Simulation summary

Compound; Symmetry; Case; measured; Functional; Calculated minimum direct band gap [eV]
cubic LaAlO3; Pm-3m; uniaxial strain ∥ [111]: +0.8%; unstrained LaAlO3 (R-3c): band gap = 5.6 eV (single crystal, optical measurement); r²SCAN; 4.105
trigonal Si3P4; P31c; -; -; GGA-PBE; 0.783
trigonal SrGaSnH; P3m1; -; -; GGA-PBE; 0.384
cubic SrI2; Fm-3m; -; -; HSE06@PBE; 4.042
Ag3SbSe3; R3c; -; -; GGA-PBE; 1.065
tetragonal Pb3SnTi2O9; P4mm; -; -; HSE; 3.500
SnSi4C5; P3m1; +2% uniaxial strain along [0001], other dimensions held; -; GGA-PBEsol; 2.262
CdZnS2; P-4m2; +2.25% biaxial strain in the (001) plane; -; mBJ; 3.056
tetragonal YGaN2; P-4m2; lattice parameters set to InGaN2 values; -; GGA-PBEsol; 1.785
hexagonal GaN; P-6m2; -; GaN (P63mc): band gap = 3.39 eV (bulk); GW (G0W0 from PBE); 2.536
Zn6SSe4Te; P3m1; -; -; HSE03; 1.130
orthorhombic ZrSi2O6; C222; -; -; HSE06@PBE; 7.013
wurtzite CdSe; P63mc; +1.6% biaxial strain in the (0001) plane; unstrained CdSe (wurtzite, P63mc): band gap = 1.75 eV (298 K); GGA-PBE; 0.599
rhombohedral Ge3Si2; R-3m; (0001)-plane biaxial strain: -1.2%; -; r²SCAN; 1.135
LiNbO3-type MgTiO3; -; -; MgTiO3 (R-3): band gap = 3.7 eV (298 K); DFT-LDA; 3.522
Hf2Pt2Se3S5; -; two-dimensional crystal, biaxially strained in plane by +0.75%; -; HSE06@PBE; 2.047
orthorhombic GeSiO4; Cmmm; (001)-plane biaxial strain: +3%, cell clamped out of plane; -; GGA-PBE; 2.484
GaP; -; lattice parameters set to GaAs values; unstrained GaP (F-43m): smallest direct gap = 2.77 eV (E0 transition); HSEsol; 1.323
monoclinic Ba2LaNbO6; C2/m; (010)-plane biaxial strain: -2.4%, cell clamped out of plane; -; r²SCAN; 3.756
rock-salt AgBr; Fm-3m; +0.5% biaxial strain in the (111) plane; unstrained AgBr (phase not stated): smallest direct gap = 4.44 eV (4.2 K, exciton peak plus binding energy, optical absorption); GFN1-xTB (tight binding); 3.071
tetragonal SnMgO2; P4mm; -; -; PBE0@PBE; 3.447
tetragonal TaNbO5; I4mm; -; -; B3LYP; 3.037
CsYCdSe3; Cmcm; +3.6% shear strain between [010] and [001]; CsYCdSe3 (Cmcm): optical gap = 2.54 eV (for light along the 11.1 Å axis, at an unstated temperature, by optical absorption, on a single crystal); GGA-PBE; 2.207
GeSb2STe3; -; two-dimensional crystal, uniaxially strained in-plane by -1.5%, normal to a shortest lattice vector; -; r²SCAN; 0.569
tetragonal PbZrO2Se; P4/mmm; at 5 GPa; -; HSE03; 1.330
rhombohedral ScGaN2; R-3m; (0001)-plane biaxial strain: +1%; -; WC; 2.755
trigonal MgB2I8; P-3m1; -; -; PBE0@PBE; 2.439
hexagonal LiNa2CuSe2; P-6m2; (0001)-plane biaxial strain: +0.5%; -; rVV10; 0.237
orthorhombic Ba2SrZr3O9; Amm2; lattice parameters set to Ba2SrTi3O9 values; -; GGA-PBEsol; 3.387
trigonal MgSiN2; P3m1; lattice parameters set to MgGeN2 values; MgSiN2 (Pna21): smallest direct gap = 6.35 eV (film, optical transmittance); HSE; 2.086
monoclinic In2Ga3Al3N8; Pm; (001)-plane biaxial strain: -0.5%; -; HSE06@PBE; 2.251
MoSe2; -; two-dimensional crystal, lattice parameters set to MoS2 values; -; HSE06@PBE; 2.591